Crystal & Space group & System & experiment & Theory & Remark & Result \\
\hline
InAlN$_2$ & P3m1 & - & - & PBE+D3(BJ) & doubtful & mean electronic relative permittivity 6.155 \\
Nb$_2$O$_5$ (niobium(V) oxide) & P2/m & - & Nb2O5 (C2/c): volume = 11.91 Å³/atom (diffraction) & r2SCAN+rVV10 & - & volume 13.7 Å³ per atom \\
HfZrTiSe$_6$ & P3m1 & - & - & MACE-MPA-0 (machine-learned potential) & - & bulk modulus 85 GPa \\
VNiSb & F$\bar{4}$3m & - & - & SevenNet-l3i5 (machine-learned potential) & - & volume 17.1 Å³ per atom \\
Pt & Fm-3m & - & plasma energy = 5.1 eV & vdW-DF-C09 & - & density of states within about 0.2 eV of the Fermi level 1.811 states/eV per atom; mean Fermi velocity 4.287 10⁵ m/s; Drude plasma energy (mean over directions) 8.790 eV; resistivity times mean free path, ρλ (mean over directions) 3.502 10⁻¹⁶ Ω m² \\
Cu$_2$InAlO$_4$ & P$\bar{3}$m1 & +3.6% uniaxial strain along [1-100], other dimensions held & - & PBE & - & lowest optical phonon at the zone centre (negative if imaginary) 53.96 cm⁻¹ \\
Se (selenium) & P3$_1$21 & -2.4% biaxial strain in the (0001) plane & unstrained Se (gray, hexagonal, P3121): density = 4.809 g/cm³; unstrained Se (trigonal (A8), P3121): a = 4.364, c = 4.959 Å & PBE+D3(BJ) & - & lattice constant a 3.964 Å; lattice constant c 5.204 Å; density 5.554 g/cm³; mean distance to the nearest neighbour 2.457 Å; shortest distance from Se to its first shell of neighbours 2.457 Å; longest distance from Se to its first shell of neighbours 2.457 Å \\
NiSi (nickel monosilicide) & Pmmn & - & NiSi (Pnma): formation enthalpy = -89.6 kJ/mol (298 K) & r²SCAN & doubtful: it includes the strain energy of another functional's geometry & formation energy -0.40 eV per atom \\
GaInO3 & R3c & +1.5% biaxial strain in the (0001) plane & - & PBE & - & lattice constant a 5.410 Å; lattice constant c 13.88 Å; density 6.585 g/cm³; mean distance to the nearest neighbour 2.015 Å; shortest distance from Ga to its first shell of neighbours 1.978 Å; longest distance from Ga to its first shell of neighbours 2.168 Å \\
Hf$_3$CN$_2$ & Cmmm & - & - & PET-OMat-S (machine-learned potential) & - & shear modulus (Hill average) 163.5 GPa; Young's modulus (Hill average) 402.8 GPa; highest zone-centre vibration of the computed cell 603.0 cm⁻¹; energy relative to the I4/mmm order 0.020 meV/atom; Poisson's ratio (Hill average) 0.232; longitudinal speed of sound in a polycrystal 5.929 km/s \\
AlTaO4 & I-4m2 & - & AlTaO4 (C2/m): volume = 11.73 Å³/atom (diffraction) & LDA & - & volume 11.2 Å³ per atom \\
Ag$_6$GaSn & Pmm2 & +1.5% biaxial strain in the (001) plane & - & PBEsol & - & density of states within about 0.2 eV of the Fermi level 0.278 states/eV per atom; mean in-plane stress, positive in tension 1.968 GPa \\
Sc4AlN5 & I4/m & - & - & MACE-MPA-0 (machine-learned potential) & - & formation energy -1.74 eV per atom \\
NbVO$_5$ & Cm & -0.8% biaxial strain in the (001) plane & - & PBEsol & - & longest distance from Nb to its first shell of neighbours 2.236 Å; strain normal to the (001) plane 0.801 % \\
Ni$_3$Fe & Pmmn & +4.5% shear strain between [100] and [001] & - & EAM (force field) & - & energy relative to the unstrained cell 5.141 meV/atom; shear stress 3.486 GPa \\
rutile niobium dioxide & P4$_2$/mnm & - & NbO2 (I41/a): volume = 11.71 Å³/atom (diffraction) & PBEsol & - & volume 11.6 Å³ per atom \\